DFT results

Calculations on ordered ScAgAl0.75Ga0.25 (Imm2) with DFT-r2SCAN yield a mean Al–neighbor distance (3 nearest neighbors) of 2.593 Å. With PBEsol+D3(BJ), we obtain for ordered Mg0.25Cd0.25Zn0.5S (P-42m) (-1% (001) biaxial strain) a mean atomic volume of 20.6 Å³ per atom. With DFT-HSE06, we obtain for ScHf2N3 (P-3m1) a mean atomic volume of 11.5 Å³ per atom. With HLE16, we obtain for SnZrHf2Se8 (P3m1) an effective mass of electrons of 0.69 m₀. With SevenNet-l3i5 (machine-learned potential), we obtain for Hf2TiZr6Ag3 (Cmmm) (remark: without LO-TO splitting) a highest Γ-point phonon frequency of 202 1/cm. With r2SCAN+D4, we obtain for Cu2LuLaO2Se2 (P4mm) (-1% (100) biaxial strain) a static ε_r of 19.0. Calculations on kesterite-type CZTS with PET-OMat-S+D3(BJ) (machine-learned potential) yield a mean atomic volume of 19.5 Å³ per atom. Experiment gives Cu2ZnSnS4 (I-4) a volume of 20.02 Å³/atom (293 K, diffraction). Calculations on Co2WTa3 (Fmm2) (+1.5% (001) biaxial strain) with MACE-MPA-0 (machine-learned potential) (remark: without LO-TO splitting) yield a highest Γ-point phonon frequency of 210 1/cm. Calculations on ordered AlP0.5Sb0.5 (R3m) (cell parameters taken from Ga2PSb) with MACE-MPA-0+D3(BJ) (machine-learned potential) (remark: without LO-TO splitting) yield a highest Γ-point phonon frequency of 430 1/cm. With DFT-r2SCAN, we obtain for LaNbO4 (P21/c) a mass density of 5.814 g/cm3, an average nearest-neighbor distance of 2.028 Å, an a-axis lattice constant of 5.784 Å, a unit-cell parameter b of 5.248 Å, a c of 5.752 Å and a conventional-cell β of 104.6 degrees. When LaNbO4 (monoclinic, C2/c) is measured, the density is 5.906 g/cm³ (powder, X-ray density, XRD unit cell). Calculations on ordered Ba0.25Ca0.75O (P4/mmm) with DFT (LDA) (remark: doubtful) yield an effective mass of electrons of 0.52 m₀. Calculations on Ga3PdSc3Ge2 (P-62m) with DFT-PBEsol yield a heat of formation of -0.79 eV atom⁻¹. With DFT-HSE06, we obtain for AlCuY2 (P4/mmm) a bulk elastic modulus of 66 GPa. With r2SCAN+rVV10, we obtain for InNi2PdSb (P3m1) a heat of formation of -0.25 eV atom⁻¹. Calculations on ordered CdS0.5Se0.25Te0.25 (I-42m) with MACE-MPA-0 (machine-learned potential) yield a heat of formation of -0.58 eV atom⁻¹. With vdW-DF3-opt1, we obtain for In2SSe2 (Imm2) (remark: doubtful: it includes the strain energy of another functional's geometry) a heat of formation of -0.52 eV atom⁻¹. With MACE-MPA-0 (machine-learned potential), we obtain for Zn3PbTeS3 (Pm) a Hill shear modulus of 13.91 GPa, a Young's modulus E in the Hill approximation of 37.54 GPa, a maximum zone-centre vibrational frequency of the computational cell of 275.0 1/cm, a ν (Hill average) of 0.349, a speed of sound (longitudinal, polycrystalline) of 3.412 km s⁻¹ and a transverse elastic wave velocity in the polycrystal of 1.643 km s⁻¹. Calculations on Mo2Ta2CN (P-3m1) with DFT-r2SCAN yield an average DOS within approximately ±0.2 eV of the Fermi level of 0.546 states/eV per atom, an unscreened plasma energy averaged over polarisation directions of 4.868 eV, an unscreened plasma energy in the basal plane of 5.052 eV, a bare c-axis plasma frequency ω_p,c of 4.479 eV, a direction-averaged ρλ of 10.23 10⁻¹⁶ Ω m² and an in-plane ρ_0 × λ (⊥ c) of 9.350 10⁻¹⁶ Ω m². Calculations on lithium nitride (Li3N) (Pm-3m) (uniaxial [001] strain of -2%) with vdW-DF-cx yield a mean atomic volume of 14.7 Å³ per atom. In the lab, unstrained Li3N (P6/mmm) shows a volume of 11.36 Å³/atom (diffraction). Calculations on TiAl2Si (Cmcm) with rev-vdW-DF2 yield a mean atomic volume of 15.5 Å³ per atom. Calculations on scandium monogermanide (ScGe) (Cmcm) with r2SCAN+SOC yield an average DOS within approximately ±0.2 eV of the Fermi level of 0.471 states/eV per atom and a mean Fermi speed of 4.765 10⁵ m/s. Calculations on SnCdAsSb (R3m) with BLYP yield a softest optical mode frequency at q = 0 (negative if unstable) of 40.41 1/cm. With DFT-PBEsol, we obtain for RhV (Cmmm) (+3% (100) biaxial strain) (remark: without LO-TO splitting) a highest Γ-point phonon frequency of 318 1/cm. With DFT-HSE06, we obtain for ZnCd2Se3 (Cm) a mean atomic volume of 27.0 Å³ per atom.